Calculated properties

According to r²SCAN+U, KMnOCl2 (I4/mcm) has a density of 3.08 g/cm³. According to r²SCAN, Li2Ti3Ag5 (P4/nmm) has a net moment of 0.0 μB/atom. At the GGA-PBE level, BaP2N4 (P-31m) shows an energy of formation of -0.8 eV/atom. At the r²SCAN level, NaCrO4 (Cmcm) shows a net moment of 0.2 μB/atom. According to r²SCAN+rVV10, NaNiH3 (Pm-3m) has an energy of formation of -0.2 eV/atom. At the r²SCAN level, Lu3BC3 (P4/mmm) shows an energy of formation of -0.6 eV/atom. At the r²SCAN level, Mo5O2F13 (Cmmm) shows a volume of 16 Å³/atom. At the r²SCAN+rVV10 level, KInTe2 (I4/mcm) shows a density of 5.01 g/cm³, an energy above competing phases of -98 meV/atom and a cohesive energy of 3.03 eV/atom. According to r²SCAN, MgAlB2 (R3m) has a density of 2.65 g/cm³, an energy above competing phases of 51 meV/atom, a cohesive energy of 4.51 eV/atom and a states at Fermi level of 0.20 per eV per atom. At the r²SCAN level, Y2OsAl4Ge2 (I4/mmm) shows a calculated band gap of 0.0 eV. According to PBEsol+DMFT at 600 K with a fixed double counting, LuYFe3Co (R3m) (double counting: fixed, kelvin: 600) has a magnetic ions' share of the states at the poorer edge of the gap by DMFT, taken as 0 if there is no gap or a wide band sets it of 0.0 %. At the r²SCAN+rVV10 level, Cs2PdBr4 (I4/mmm) (spin polarization neglected) shows a volume of 41 Å³/atom. At the r²SCAN level, K2ThCl6 (I4/mmm) shows a calculated band gap of 4.5 eV. According to r²SCAN, NbVW2 (Immm) has a shear modulus of 71 GPa and a Young's modulus of 194 GPa. At the r²SCAN+U level, β-NaFeO2-type LiFeO2 shows a largest atomic moment of 3.71 μB, a magnetisation of 0.00 T and a lead of parallel spins over the best other order of -252 meV per magnetic atom. Experiment gives LiFeO2 (tetragonal, I41/amd) an ordered moment of 4.5 μB (for Fe, 77 K). According to r²SCAN+rVV10, W3Se4Br2Cl2 (Cm) has a volume of 23 Å³/atom. At the r²SCAN level, RhSi3P3 (Cm) shows a volume of 17 Å³/atom. At the r²SCAN+U level, KFeO2 (I-42d) shows a largest altermagnetic splitting of 0.14 eV and a lead of the best altermagnetic order over the best other of 69.1 meV per magnetic atom. According to GGA-PBE, LaScHfO5 (C2/c) has an energy of formation of -3.4 eV/atom. At the r²SCAN level, KNaRe2O8 (I-4) shows a net moment of 0.0 μB/atom. At the r²SCAN level, Cu2FeSiSe4 (I-42m) shows a density of 5.19 g/cm³ and a cohesive energy of 3.78 eV/atom. At the r²SCAN level, Zr2Cu (P63/mmc) shows a net moment of 0.5 μB/atom. At the r²SCAN level, GdPt3P (P4/nmm) (remark: the magnetic order is undecided) shows a net moment of 0.0 μB/atom. According to HSE, K2Hg3Te4 (Ibam) has a calculated band gap of 1.9 eV. According to r²SCAN, YPdSb2 (P4/nmm) (spin polarization neglected) has a density of 7.74 g/cm³, a cohesive energy of 4.20 eV/atom and a states at Fermi level of 0.54 per eV per atom. According to r²SCAN, YCo2S (P4mm) (no spin) has a volume of 15 Å³/atom. At the a Pourbaix diagram (r²SCAN, with tabulated energies of ions and oxides) level, Ba2LuBiO6 (R-3) (pH: 7) shows a driving force to decompose in water at pH 7 and 1.23 V of 0.26 eV per atom, a share of its atoms other than O and H that dissolve or leave as gas at pH 7 and 1.23 V of 75 % and a volume of the solids with oxygen that it turns into at pH 7 and 1.23 V, over its own of 0.3. According to GGA-PBEsol, Mn2MoGa (Fm-3m) has an energy of formation of -0.1 eV/atom. According to an optimally tuned hybrid with spin-orbit coupling, Cs2CaSnBr6 (Fm-3m) has a calculated band gap of 5.1 eV. According to GGA-PBE, Sc2Te (P-3m1) has a volume of 26 Å³/atom. According to r²SCAN with independent particles and G0W0's gap, BaSrAsI (R3m) (gap: G0W0, wavelength: 450, thickness: 500) has a spread of the onset of absorption between polarisations of 0.11 eV, an absorption coefficient at 450 nm of 3.97 per μm, a limiting solar efficiency of a film 500 nm thick of 9.4 % and an electronic permittivity by independent particles of 5.07. According to PBE with spin-orbit coupling, self-consistent, Mn3Bi2 (Ibam) has a self-consistent anisotropy constant K in PBE of 3.21 MJ/m³ and a self-consistent anisotropy energy per magnetic atom in PBE of 0.774 meV.